Calculated properties

rutile VO$_2$ | DFT (LDA) | electronic density of states near the Fermi level (within about 0.2 eV): 0.777 states/eV per atom
RuCoNiSi$_6$ (space group I4mm), external pressure of 4.5 GPa | LAK | electronic density of states near the Fermi level (within about 0.2 eV): 0.300 states/eV per atom
WMoSe4 (space group P-6m2), +2% biaxial strain in the (0001) plane, other dimensions held | GFN1-xTB (tight binding) (remark: doubtful: it relaxed to a cell whose proportions differ from the given one's by over 8%) | harmonic average of the effective mass of holes over crystal directions: 0.626 m0 | energy difference ΔE with respect to the unstrained lattice: 8.437 meV per atom | mean biaxial stress (tension positive): 3.377 GPa
ordered In$_{0.5}$Ga$_{0.25}$Al$_{0.25}$Sb (space group R3m), +3% biaxial (0001) strain at constant perpendicular cell length | PET-OMat-S (machine-learned potential) | energy difference ΔE with respect to the unstrained lattice: 17.04 meV per atom | mean biaxial stress (tension positive): 2.570 GPa
Au2NiSn (space group F-43m) | DFT (LDA) | cell volume per atom: 16.1 Å³/atom
Sc3InN4 (space group Pm-3m), -1.6% biaxial strain in the (001) plane | DFT (PBE) | conduction-band effective mass: 0.31 m0
HfTaTiN3 (space group Imm2) | SevenNet-0 (machine-learned potential) (remark: without LO-TO splitting) | highest-frequency Γ mode without LO–TO splitting: 470 cm⁻¹
BaPbHf$_2$O$_6$ (space group I$\bar{4}$2m) | DFT (PBE) | formation energy from the elements: -2.97 eV atom⁻¹
GeSi$_2$ (space group P3m1), +2% strain along the [0001] axis, no transverse cell relaxation | DFT (PBEsol) | harmonic average of the effective mass of holes over crystal directions: 0.163 m0 | energy difference ΔE with respect to the unstrained lattice: 4.482 meV per atom | longitudinal stress in uniaxial tension (+) or compression (−): 3.474 GPa
PdP$_2$ (space group C2/c) | DFT (LDA) | cell volume per atom: 16.1 Å³/atom
NaCdP (space group P6$_3$mc) | BLYP | elastic constant C$_{44}$: 6.09 GPa | Poisson's ratio (Hill): 0.271 | longitudinal sound velocity v$_l$ (polycrystalline): 3.639 km/s | v$_t$ (polycrystal): 2.040 km/s | Θ$_D$ (elastic): 223.6 K
LiOH (space group R3m) | MACE-MPA-0+D3(BJ) (machine-learned potential) | B$_0$: 62 GPa; vs experimental value: LiOH (P4/nmm): bulk modulus = 11.4 GPa (neutron powder diffraction)
CoNi$_2$Si$_6$ (space group P$\bar{3}$m1), (0001) in-plane biaxial strain of -4.5% | DFT (PBE) | cell volume per atom: 12.3 Å³/atom
ZrTaTi2Si4 (space group Pmmm), -3.6% biaxial strain in the (100) plane, other dimensions held | DFT (PBEsol) | electronic density of states near the Fermi level (within about 0.2 eV): 0.506 states/eV per atom | energy difference ΔE with respect to the unstrained lattice: 46.23 meV per atom | mean biaxial stress (tension positive): -13.96 GPa
ScYAl$_2$O$_6$ (space group P4/mmm) | DFT (PBEsol) | conduction-band effective mass: 0.67 m0
AlBNP (space group P3m1), lattice parameters set to AlBNAs values | LAK | calculated energy gap: 1.71 eV
ordered Na$_{0.5}$Li$_{0.5}$S (space group P6$_3$/mmc), (0001) in-plane biaxial strain of -1.5% | DFT (PBEsol) | lattice parameter a: 4.071 Å | unit-cell edge length c: 10.41 Å | theoretical density: 2.091 g/cm3 | mean nearest-neighbour distance: 2.409 Å | smallest first-neighbour distance of lithium: 2.579 Å | d$_{max}$ from Li to its first coordination shell: 2.579 Å
Ba$_2$ZrSnO$_6$ (space group P4/mmm), +2% strain along the [110] axis, no transverse cell relaxation | DFT (PBE) | calculated lowest direct bandgap: 3.396 eV; vs experimental value: unstrained BaZr0.5Sn0.5O3 (alloy, Pm-3m): band gap = 4.2 eV (UV-vis diffuse reflectance at room temperature)
α-NaAlO$_2$ (space group R$\bar{3}$m), (0001) in-plane biaxial strain of -1.2% | GLLB-SC (remark: doubtful) | harmonic average of the effective mass of holes over crystal directions: 1.411 m0
LaSbN$_2$I$_2$ (space group Pmm2), external pressure of 2 GPa | PBE+D3(BJ) | lattice parameter a: 3.816 Å | length of lattice vector b: 4.129 Å | unit-cell edge length c: 9.582 Å | theoretical density: 5.968 g/cm3 | mean nearest-neighbour distance: 2.492 Å | smallest first-neighbour distance of antimony: 2.124 Å
Ni2AlFe (space group P4/mmm) | PW91 | electronic density of states near the Fermi level (within about 0.2 eV): 0.803 states/eV per atom | average Fermi velocity: 3.144 10⁵ m/s | spin polarization ratio near the Fermi energy: -51.02 % | highest spin magnetic moment among all atomic sites: 2.777 Bohr magnetons
Cr$_3$MnSe$_4$ (space group P2/m), +1.2% [100] uniaxial strain | DFT (PBEsol) | d$_{max}$ from Se to its first coordination shell: 2.576 Å | average lateral strain: -0.468 %
WGeSiO$_6$ (space group P2), +3% [001] uniaxial strain | revPBE | calculated energy gap: 0.65 eV
Sc4In3GaN8 (space group Pm) | MACE-MPA-0 (machine-learned potential) | cell volume per atom: 11.9 Å³/atom
SrVSb$_2$ (space group I4/mmm), (110) in-plane biaxial strain of -0.5% | DFT (PBEsol) | cell volume per atom: 25.8 Å³/atom
wurtzite GaN (space group P63mc) | DFT (PBE) | lowest zone-centre optic mode frequency (negative when imaginary): 137.5 cm⁻¹ | mean high-frequency relative permittivity: 5.984 | long-wavelength refractive index n$_∞$ averaged over polarisation directions: 2.446; vs experimental value: electronic permittivity = 5.35, refractive index = 2.4 (wurtzite, at 555 nm, 300 K)
ordered Sc$_{0.75}$Al$_{0.25}$N (space group I4/mmm), (001) in-plane biaxial strain of +0.5% | DFT (PBEsol) | cell volume per atom: 10.7 Å³/atom
PbCd2Se3 (space group P-3m1) | DFT (PBE) | cell volume per atom: 25.7 Å³/atom
Li3Al2 (space group R-3m), on the lattice of Li3In2 | optB88-vdW | electronic density of states near the Fermi level (within about 0.2 eV): 0.235 states/eV per atom
BVO$_4$ (space group I$\bar{4}$), external pressure of 6 GPa | GW (G₀W₀@PBEsol) | calculated lowest direct bandgap: 5.214 eV
InAlNSb (space group P3m1), +2% [0001] uniaxial strain | DFT (PBE) (remark: doubtful) | energy difference ΔE with respect to the unstrained lattice: 3.033 meV per atom
ordered WGe$_{0.8}$Si$_{1.2}$ (space group Cm), (001) in-plane biaxial strain of -1% | DFT (PBEsol) | cell volume per atom: 13.7 Å³/atom